First-principles data

## Ti₃NbO₈ (titanium niobium oxide) (space group Immm)
r²SCAN results
remark: doubtful
density of states within about 0.4 eV of the Fermi energy: 0.357 states/eV per atom

## HfVO₄ (hafnium vanadium oxide) (space group Pmc2₁), +1% uniaxial deformation along [001]
LDA results
volume per atom: 16.9 Å3/atom

## ordered Si₀.₅Ge₀.₅ (space group P-3m1)
PBE results
remark: without LO-TO splitting
highest Γ-point phonon frequency: 469 cm^-1
measured: Si0.5Ge0.5 (diamond-type random alloy, Fd-3m): highest zone-centre phonon = 490 cm⁻¹ (film, 300 K, Raman scattering)

## MgLu2Ga (space group Fm-3m), on the lattice of MgLu2Al
r²SCAN+rVV10 results
density of states within about 0.2 eV of the Fermi energy: 0.557 states/eV per atom
average Fermi velocity: 4.548 10⁵ m/s
G_H: 33.35 GPa
Hill-averaged Young's modulus: 83.62 GPa
C11: 72.94 GPa
C12: 48.44 GPa

## C1 N4 Ti2 W3 (space group P3m1), -1% (0001) biaxial strain
PBEsol results
density of states within about 0.2 eV of the Fermi energy: 0.384 states/eV per atom
ΔE vs. the undeformed cell: 5.274 meV/atom
average in-plane stress (tensile positive): -8.358 GPa

## bismuth sodium titanate (space group P4mm), +1.5% biaxial strain parallel to (001), zero out-of-plane strain
LDA results
remark: doubtful
harmonic mean of the directional hole effective masses: 1.586 mₑ

## RuW₂NbO₈ (ruthenium tungsten niobium oxide) (space group Cmmm)
PBEsol results
formation energy from the elements: -2.02 eV per atom

## IrCoNiSi₆ (iridium cobalt nickel silicide) (space group P3m1)
SevenNet-0 (machine-learned potential) results
volume per atom: 14.0 Å3/atom

## K2NiF4-type Eu₂TiO₄
PBE results
magnetization M: 1.97 μB per atom

## CuPt7 (space group Fm-3m), +1% uniaxial strain along [110]
EAM (force field) results
ΔE vs. the undeformed cell: 0.945 meV/atom
stress along the uniaxial loading direction (positive for tension): 2.060 GPa

## Ti₈C₅ (titanium carbide) (space group R-3m), +1.5% (0001) biaxial strain
r²SCAN results
density of states within about 0.4 eV of the Fermi energy: 0.472 states/eV per atom
ΔE vs. the undeformed cell: 6.996 meV/atom
average in-plane stress (tensile positive): 6.095 GPa

## Li2 O8 Pd3 Se1 (space group R-3m)
PBE results
crystallographic density D_x: 5.408 g/cc
average nearest-neighbour interatomic distance: 1.924 Å
a-axis length: 6.042 Å
c lattice constant: 15.74 Å
mean bond length between the Se site and its 6 nearest neighbours: 1.843 Å

## HfSiO4 (space group P-6m2), +2% biaxial strain in the (10-10) plane, other dimensions held
PBEsol results
lowest q = 0 optical phonon frequency ν_opt (minus sign if imaginary): 42.54 cm^-1
relative permittivity ε_r (electronic contribution, averaged over directions): 2.268
n_avg (long-wavelength limit, mean over directions): 1.506
measured: unstrained HfSiO4 (phase not stated): electronic permittivity = 3.8

## boron nitride (space group P-6m2)
rev-vdW-DF2 results
lowest q = 0 optical phonon frequency ν_opt (minus sign if imaginary): 52.37 cm^-1

## O6 Pb2 Sb1 Ta1 (space group Amm2)
PBEsol results
volume per atom: 15.4 Å3/atom

## intermetallic RhHgPb₄ (space group I422), +1.5% uniaxial deformation along [100]
SCAN results
calculated energy gap: 0.00 eV